Calculated properties

crystal; space group; system; method; volume per atom [Å³/atom]; lab value
B20 NiSi; P213; -1.6% biaxial strain in the (001) plane; GGA-PBE; 11.4; unstrained NiSi (Pnma): volume = 12.10 Å³/atom (diffraction)